| Compound | Space group | Case | lab value | Theory | Remark | Result |
|---|---|---|---|---|---|---|
| Mo2RuCuAl8 | Pmm2 | - | - | PET-OMAD-S (machine-learned potential) | - | volume 17.5 Å3/atom |
| Au3In4 | I4/mmm | - | - | LDA | - | N(E) within ~0.2 eV of EF 0.289 states/eV per atom |
| Ta2WMoSe8 | Pmm2 | +3.6% biaxial (010) strain at constant perpendicular cell length | - | LDA | - | strain energy per atom 32.61 meV/atom; mean in-plane stress (negative in compression) 6.774 GPa |
| alpha-quartz SiO2 | P3221 | - | SiO2 (P42/mnm): optical gap = 8.75 eV (single crystal, 290 K, optical absorption threshold) | r2SCAN | - | calculated minimum vertical band gap 6.884 eV |
| HfSi5N8 | Pm | - | - | HSE06@PBE | - | calculated minimum vertical band gap 4.448 eV |
| barium ditelluride (BaTe2) | I4/mcm | +2% biaxial (001) strain at constant perpendicular cell length | - | r2SCAN | - | frequency of the lowest Γ-point optical mode (negative values denote imaginary frequencies) 25.00 1/cm |
| Al3GaSb2As2 | Cmm2 | +1.2% (001) biaxial strain | - | LDA | - | calculated electronic band gap 0.44 eV |
| TlI | Cmcm | - | volume = 38.86 Å³/atom (diffraction) | LDA | - | volume 34.6 Å3/atom |
| rubidium cadmium trifluoride (RbCdF3) | Pm-3m | -2.25% (110) biaxial strain | - | PBE | without LO-TO splitting | maximum zone-center phonon frequency (no LO-TO splitting) 443 1/cm |
| TiMoAlC | P-6m2 | - | - | PET-OMAD-S (machine-learned potential) | - | bulk elastic modulus 158 GPa |
| Ga3PAsSb | P3m1 | - | - | LDA | - | frequency of the lowest Γ-point optical mode (negative values denote imaginary frequencies) 44.78 1/cm |
| β-GaAlO3 | C2/m | +2.4% biaxial strain in the (010) plane | GaAlO3 (alloy, R-3c): band gap = 6.45 eV (film, XPS energy-loss onset) | HSE06@PBE | - | calculated minimum vertical band gap 4.774 eV |
| copper antimony disulphide (CuSbS2) | R3m | P = 4 GPa | CuSbS2 (Pnma) at ambient pressure: volume = 20.69 Å³/atom (diffraction) | PBEsol | - | volume 19.9 Å3/atom |
| NdAuPb | P6_3/mmc | - | - | SevenNet-0 (machine-learned potential) | - | volume 25.8 Å3/atom |
| wurtzite BP | P63mc | -3% uniaxial strain along [11-20] | - | GFN1-xTB (tight binding) | - | frequency of the lowest Γ-point optical mode (negative values denote imaginary frequencies) 190.9 1/cm |
| silicon(IV) selenide (SiSe2) | C2 | - | SiSe2 (Ibam): volume = 28.28 Å³/atom (diffraction) | PBEsol | - | volume 30.7 Å3/atom |
| YSc2AlN4 | I4/mmm | +3% uniaxial strain along [100], other dimensions held | - | PBEsol | - | average nearest-neighbour interatomic distance 2.139 angstrom; minimum first-shell coordination distance d_min of Sc 2.187 angstrom; longest Sc–neighbour distance in the first coordination sphere 2.359 angstrom |
| Ga5InAs6 | P3m1 | - | - | PET-OMat-S (machine-learned potential) | - | C44 30.51 GPa; Voigt-Reuss-Hill Poisson ratio ν_VRH 0.247; estimated Vickers hardness (empirical correlation) 5.148 GPa; longitudinal wave velocity of the polycrystalline aggregate 4.465 km/s; shear sound speed (polycrystalline) 2.587 km/s; Debye temperature derived from elastic moduli 293.1 K |
| HfSnO4 | P-4m2 | - | - | MACE-MPA-0 (machine-learned potential) | - | frequency of the lowest Γ-point optical mode (negative values denote imaginary frequencies) -52.58 1/cm |
| ThRu2Ge2 | I4/mmm | - | - | MS2 | - | N(E) within ~0.2 eV of EF 0.452 states/eV per atom |
| Zn4S3O | Cm | -2.4% (010) biaxial strain | - | PBE+D3(BJ) | - | calculated minimum vertical band gap 0.875 eV |
| HfZrSn2Se8 | - | free-standing 2D crystal, -1.2% uniaxial strain along the shortest lattice vector | - | optB88-vdW | - | vacuum work function 6.01 eV |
| ZrVS4 | P-6m2 | - | - | HSE03 | - | calculated electronic band gap 0.00 eV |
| CaF2-type cobalt disilicide | - | -1.5% (001) biaxial strain | unstrained CoSi2 (Fm-3m): volume = 12.87 Å³/atom (diffraction) | PET-OMat-S (machine-learned potential) | - | volume 12.7 Å3/atom |